Computed values

BiLaO2I2 in No. 99 by DD-r2SCANH -> calculated bandgap 2.8 eV
Rb2TeBrCl5 in No. 8 by DFT-r2SCAN -> direction-averaged hole mass mh (harmonic mean) 1.803 m0, highest zone-center phonon frequency of the computed cell 276.6 cm-1, formation energy referenced to the I4/m phases of Rb2TeBr6 and Rb2TeCl6 3.108 meV atom⁻¹
ZnBeGeSiAs4 in No. 82 by WC -> direction-averaged hole mass mh (harmonic mean) 0.157 m0
LaYNb2O8 in I-4 by DFT-r2SCAN (remark: doubtful) -> direction-averaged hole mass mh (harmonic mean) 1.959 m0
Ag2Sb2Se3S3 in No. 8 by mBEEF -> formation enthalpy 0.0 eV/atom
Sn2Te5 in No. 12 by DFT-r2SCAN -> length of lattice vector a 14.62 Å, unit-cell edge length b 4.315 Å, unit cell dimension c 9.925 Å, ρ_calc 5.637 g/cm³, mean nearest-neighbour (NN) spacing 2.879 Å, conventional-cell β 124.5 deg
GaY3N in No. 221, +1.6% uniaxial strain along [001] by DFT-PBEsol -> ρ0λ along c 21.87 10⁻¹⁶ Ω m², E(ε) − E(0) 3.081 meV atom⁻¹, uniaxial stress (tension positive) 2.911 GPa
AlV3 in No. 123, -2.4% biaxial strain in the (100) plane by DFT-PBEsol -> volume per atom 13 Å^3/atom
Sn2SiGe3 in No. 156 by DFT-PBEsol (remark: without LO-TO splitting) -> ω_max(Γ) 336 cm-1
CaS2 in No. 140 by DFT-r2SCAN -> direction-averaged hole mass mh (harmonic mean) 0.463 m0, G_VRH 38.15 GPa, E_VRH 94.54 GPa, elastic stiffness coefficient c11 106.3 GPa, elastic stiffness coefficient c12 68.52 GPa
Ni5ZnAl2 in Cmmm by rSCAN -> DOS near EF (about ±0.2 eV) 0.299 states/eV per atom
Nb2CN in No. 36 by DFT-PBEsol -> formation enthalpy -0.8 eV/atom
In2Sc3YN6 in No. 156, +4.5% biaxial strain in the (10-10) plane by DFT-r2SCAN (remark: without LO-TO splitting) -> ω_max(Γ) 602 cm-1
Ru3LaB2 in No. 191 by DFT-PBEsol -> volume per atom 13 Å^3/atom; vs experimental value: volume 13.63 Å³/atom (diffraction)
TiMoSSe3 in P3m1 by vdW-DF-cx (remark: doubtful: it includes the strain energy of another functional's geometry) -> formation enthalpy -0.9 eV/atom
PtSSe in R-3m by r2SCAN+D3(BJ) (remark: without LO-TO splitting) -> ω_max(Γ) 336 cm-1
MgZr2ScN in No. 123, +0.8% biaxial strain in the (001) plane by HISS -> lowest ω_opt(Γ) (< 0 if imaginary) 193.6 cm-1
Al3GaIn4P8 in No. 119 by DFT-PBEsol -> average electron effective mass 0.16 m0
HfLi2Sr2Se5 in No. 12, -1% biaxial strain in the (001) plane by PET-OMAD-S (machine-learned potential) -> E(ε) − E(0) 1.374 meV atom⁻¹, mean in-plane stress (negative in compression) -0.953 GPa
MgK2H3F in No. 71, at 3 GPa by DFT-r2SCAN -> largest F–ligand distance in the first coordination shell 1.992 Å, volume change -8.242 %
delta′-NbN in P63/mmc, -1.6% uniaxial strain along [0001] by SevenNet-l3i5 (machine-learned potential) -> volume per atom 11 Å^3/atom; vs experimental value: unstrained NbN (P63/mmc): volume 10.55 Å³/atom (diffraction)
GaB in No. 160 by r2SCAN+SOC -> calculated bandgap 0.0 eV
YSbSe in No. 139 by DFT-r2SCAN -> bulk modulus B 74 GPa
ZnCd2Mg2Te5 in No. 44 by DFT-HSE06 -> calculated Eg (direct) 2.207 eV